r2SCAN meta-GGA run on TiGeN2O in Cm, sheared by +3% between the [001] and [010] axes finished: nearest-neighbor distance averaged over all atoms = 1.802 Å, distance from oxygen to the closest atom in its first coordination shell = 1.759 Å, first-shell O bond distance (max.) = 1.820 Å
SevenNet-0 (machine-learned potential) run on Mn2Au in I4/mmm (remark: not the ground state; doubtful: it relaxed to a cell whose proportions differ from the given one's by over 8%) finished: atomic volume = 16.5 Å³/atom [measured: volume = 15.76 Å³/atom (diffraction)]
GW (G0W0 from PBE) run on wurtzite beryllium monoxide, uniaxially strained by +1.5% along [0001] finished: calculated band gap Eg = 10.18 eV [measured: unstrained BeO (wurtzite, P63mc): band gap = 10.6 eV]
DFT (PBEsol) run on RuCoAl2 in P4/mmm finished: bulk modulus B0 = 204 GPa
DFT (PBEsol) run on W2MoTe2SSe3, sheet, +0.75% biaxial strain in its plane finished: electron band mass = 0.43 m₀
AM05 run on Ta4WZr2C7 in Cm finished: near-Fermi-level density of states (DOS, window half-width ≈ 0.4 eV) = 0.290 states/eV per atom
HSEsol run on Mg2CdZn2O5 in Imm2 finished: calculated band gap Eg = 2.36 eV
PET-OMat-S (machine-learned potential) run on TaRuCo2 in P4/mmm finished: isotropic shear modulus μ (Hill approximation) = 118.6 GPa, VRH Young's modulus = 304.6 GPa, elastic stiffness c11 = 336.6 GPa, elastic stiffness c12 = 218.4 GPa, elastic stiffness c13 = 169.3 GPa, elastic stiffness c33 = 340.7 GPa
MACE-MPA-0 (machine-learned potential) run on Ca2MgOsO6 in Fm-3m finished: ΔEf = -2.29 eV atom⁻¹
rigid-ion Morse (force field) run on cuprite (dicopper oxide), biaxially strained by +2.4% in the (110) plane finished: lowest zone-center optical phonon frequency (negative if imaginary) = -26.49 cm⁻¹
DFT (PBE) run on HgIn2Se4 in I-4 finished: lattice parameter a = 6.018 Å, cell parameter along the c axis = 11.81 Å, density = 5.795 g/cm³, nearest-neighbor distance averaged over all atoms = 2.653 Å [measured: a = 5.764, c = 11.8 Å, density = 6.3 g/cm³ (defect chalcopyrite)]
optB88-vdW run on ZrSSe in P3m1, uniaxially strained by +2.4% along [11-20], zero transverse strain (remark: without LO-TO splitting) finished: ω_max(Γ) = 298 cm⁻¹
DFT (PBE) run on gray antimony (Sb), biaxially strained by +1% in the (0001) plane finished: atomic volume = 32.1 Å³/atom [measured: unstrained Sb (R-3m): volume = 30.20 Å³/atom (diffraction)]
r2SCAN meta-GGA run on ordered ZnS0.8Se0.2 in I-4m2, biaxially strained by +1.2% in the (001) plane finished: lattice parameter a = 3.897 Å, cell parameter along the c axis = 26.79 Å, density = 4.361 g/cm³, nearest-neighbor distance averaged over all atoms = 2.356 Å, distance from selenium to the closest atom in its first coordination shell = 2.432 Å, first-shell Se bond distance (max.) = 2.432 Å
MACE-MPA-0+D3(BJ) (machine-learned potential) run on 1T-hafnium(IV) selenide in P-3m1, biaxially strained by +3% in the (0001) plane finished: lowest zone-center optical phonon frequency (negative if imaginary) = 108.7 cm⁻¹
r2SCAN meta-GGA run on ordered W0.5Mo0.5Co3 in P-6m2, 15 GPa (remark: doubtful) finished: atomic volume = 10.7 Å³/atom
DFT (PBEsol) run on In2NP in P-4m2, same cell size and shape as In2NAs (remark: without LO-TO splitting) finished: ω_max(Γ) = 406 cm⁻¹
DFT (PBE) run on BaNi5As3 in Cmcm finished: lattice parameter a = 3.806 Å, unit-cell edge length b = 12.33 Å, cell parameter along the c axis = 12.08 Å
DFT (PBEsol) run on defect chalcopyrite mercury selenogallate, uniaxially strained by -1.5% along [001] finished: electron band mass = 0.10 m₀
DFT (PBEsol) run on ordered Hf0.5Zr0.5O2 in I41/a finished: lowest zone-center optical phonon frequency (negative if imaginary) = 85.54 cm⁻¹, mean high-frequency relative permittivity = 5.365, directionally averaged long-wavelength refractive index = 2.316, optical birefringence (extraordinary minus ordinary) = -0.116
r2SCAN meta-GGA run on ordered Hf0.375Zr0.625N in P-6m2, uniaxially strained by +1.5% along [0001] finished: atomic volume = 12.0 Å³/atom
rSCAN run on Ge4S5Se2Te in Cm (remark: doubtful: it includes the strain energy of another functional's geometry) finished: ΔEf = -0.14 eV atom⁻¹
B3PW91 run on ordered GaP0.25As0.75 in Amm2, same cell size and shape as In4PAs3 (remark: doubtful: the run may have ended in a false, metastable or unconverged electronic or spin state) finished: calculated direct gap Eg,dir = 0.554 eV [measured: GaP0.25As0.75 (alloy, F-43m): band gap = 1.72 eV (film, photoluminescence)]
DFT (PBE) run on Pb2SSe in Pmm2, +1% uniaxial strain along [010] finished: atomic volume = 29.0 Å³/atom
r2SCAN meta-GGA run on Cd2ZrTiO4S2 in I4mm finished: hole effective mass mh* harmonically averaged over directions = 1.043 m₀
HSE06 hybrid DFT run on CrNiBr6, sheet (remark: doubtful: this k-mesh is coarse for a metal) finished: workfunction = 7.05 eV
DFT-LDA run on Mn2TlP3 in P-6m2, 9 GPa finished: net magnetic moment μ = 0.32 μB/atom
PET-OMAD-S (machine-learned potential) run on Y2ScInN4 in Cm finished: lowest zone-center optical phonon frequency (negative if imaginary) = 112.0 cm⁻¹
WC run on Cs2SnBr3I3 in R3m (remark: doubtful: it includes the strain energy of another functional's geometry) finished: ΔEf = -1.26 eV atom⁻¹
DFT (PBEsol) run on InGa4ScN6 in Cm, same cell size and shape as InGa4AlN6 (remark: doubtful) finished: hole effective mass mh* harmonically averaged over directions = 0.550 m₀
DFT (PBEsol) run on wurtzite-derived zinc silicon nitride finished: atomic volume = 10.3 Å³/atom
HSE06@PBE run on rock-salt caesium chloride, 3 GPa finished: calculated direct gap Eg,dir = 6.297 eV [measured: CsCl (Pm-3m) at ambient pressure: band gap = 8.4 eV (approximate, exciton absorption not clearly separated, optical absorption)]